DFT results

Task: estimate the mBJ result for SnSi2O6 in C222 (on the lattice of GeSi2O6).
Answer: calculated minimum direct band gap 5.578 eV

Q: What does GW (G₀W₀@PBE) give for wurtzite MgO in P63mc (+5.4% shear strain between [1-100] and [0001])?
A: The calculated minimum direct band gap is 5.444 eV.
In the lab, unstrained MgO (magnesia, Fm-3m) shows a band gap of 7.8 eV.

Q: What does PBE0@PBE give for cadmium magnesium tungsten oxide (CdMgW₂O₈) in #3?
A: The calculated minimum direct band gap is 5.569 eV.

Task: estimate the PBEsol result for K2Mg2PSb in P3m1 (remark: doubtful: the gap is so narrow that the bands may be crossed or inverted).
Answer: calculated minimum direct band gap 0.042 eV

Q: What does PBEsol give for Pb₆S₃SeTe₂ in #10?
A: The calculated minimum direct band gap is 0.274 eV.

Task: estimate the GW (G₀W₀@PBE) result for B1 SrS.
Answer: calculated minimum direct band gap 4.557 eV
When SrS (Fm-3m) is measured, the smallest direct gap is 4.83 eV (NaCl type, single crystal, 2 K, direct gap at X point).

Q: What does PBEsol give for Cd₃BeS₃Se in #160 (strained +3% in shear between [11̄00] and [112̄0])?
A: The calculated minimum direct band gap is 1.422 eV.

Q: What does PBEsol give for tetragonal Sr₂MgWO₆?
A: The calculated minimum direct band gap is 3.046 eV.
When Sr2MgWO6 (I4/m) is measured, the optical gap is 3.6 eV (onset of absorption, approximate).

Q: What does MS2 give for a nanosheet of lead bismuth telluride (PbBi₂Te₄)?
A: The calculated minimum direct band gap is 1.234 eV.

Q: What does HSE06@PBE give for Nb2O5 in Pmmn (+1% uniaxial strain along [001])?
A: The calculated minimum direct band gap is 4.967 eV.
When unstrained Nb2O5 (orthorhombic, Pbam) is measured, the band gap is 3.5 eV.

Q: What does r2SCAN give for yttrium lutetium oxide (YLuO₃) in #156 (biaxially strained by -3% in the (0001) plane)?
A: The calculated minimum direct band gap is 4.926 eV.

Q: What does HSE06 give for cubic PbHfO₃ in #221 (relaxed from Pmmm)?
A: The calculated minimum direct band gap is 3.500 eV and the structural energy difference relative to the Pm3̄m form is 0.00 meV atom⁻¹.
Measurements on PbHfO3 (perovskite, Pbam) find a band gap of 3.4 eV (optical measurement).

Task: estimate the GW (G₀W₀@LDA) result for tetragonal perovskite KNbO₃ (biaxially strained by -1.6% in the (001) plane).
Answer: calculated minimum direct band gap 4.158 eV

Q: What does PBEsol give for gallium yttrium nitride (GaYN₂) in #160?
A: The calculated minimum direct band gap is 1.409 eV.

Task: estimate the r2SCAN result for a sheet of ZnO.
Answer: calculated minimum direct band gap 3.922 eV

Task: estimate the PBEsol result for InSbNi₂O₆ in #146 (biaxially strained by +1% in the (0001) plane) (remark: doubtful: the gap is so narrow that the bands may be crossed or inverted).
Answer: calculated minimum direct band gap 0.186 eV

Q: What does HSE06@PBE give for Ga₄TeSeS₂ in #156?
A: The calculated minimum direct band gap is 0.858 eV.

Task: estimate the HSE06@PBE result for Al3Ta3N8 in Pm (+1.5% biaxial strain in the (001) plane).
Answer: calculated minimum direct band gap 3.849 eV

Q: What does RPBE give for Al5PAs4 in R3m?
A: The calculated minimum direct band gap is 2.105 eV.

Task: estimate the HSE06@PBE result for a nanosheet of hafnium zirconium sulfide (Hf₂Zr₃S₁₀) (strained +1.2% along both in-plane axes).
Answer: calculated minimum direct band gap 2.394 eV

Task: estimate the HSE06 result for orthorhombic SiS₂.
Answer: calculated minimum direct band gap 4.168 eV

Task: estimate the HSE06 result for SnSi2 in I-4m2 (-1.6% biaxial strain in the (110) plane).
Answer: calculated minimum direct band gap 0.753 eV

Task: estimate the LDA result for In₃Al₄P₃As₄ in #160 (uniaxial [0001] strain of +1.6%, laterally clamped).
Answer: calculated minimum direct band gap 0.571 eV

Task: estimate the mBJ result for cubic BaTiO₃.
Answer: calculated minimum direct band gap 2.764 eV
In experiments on it, the band gap is 3.41 eV (thermal gap from high-temperature equilibrium conductivity (above 600 C), conductivity minimum vs PO2).

Task: estimate the HSE06 result for a nanosheet of BiSb₃S₆ (strained -0.8% along both in-plane axes).
Answer: calculated minimum direct band gap 1.472 eV

Q: What does PBEsol give for Cd₄SSeTe₂ in #6 (biaxially strained by +1.2% in the (001) plane) (remark: doubtful: the gap is so narrow that the bands may be crossed or inverted)?
A: The calculated minimum direct band gap is 0.020 eV.

Task: estimate the PBEsol result for MgCoGeO₄ in #74 (biaxially strained by +0.5% in the (010) plane).
Answer: calculated minimum direct band gap 0.780 eV

Task: estimate the optB88-vdW result for Rb₅PI₂ in #123.
Answer: calculated minimum direct band gap 0.590 eV

Q: What does PBEsol give for sodium lithium copper selenide (NaLiCu₂Se₂) in #99 (+3% axial strain in the [001] direction)?
A: The calculated minimum direct band gap is 0.269 eV.

Task: estimate the HSE06@PBE result for mercury zirconium nitride (HgZrN₂) in #166.
Answer: calculated minimum direct band gap 1.875 eV

Q: What does HSE06 give for M'-YTaO₄ (biaxially strained by -1.5% in the (001) plane)?
A: The calculated minimum direct band gap is 6.024 eV.
Experimentally, unstrained YTaO4 (C2/c) has a band gap of 5.0 eV (transmittance).

Q: What does r2SCAN give for rutile GeO₂?
A: The calculated minimum direct band gap is 2.349 eV.
Experimentally, GeO2 (P42/mnm) has a band gap of 4.68 eV (rutile).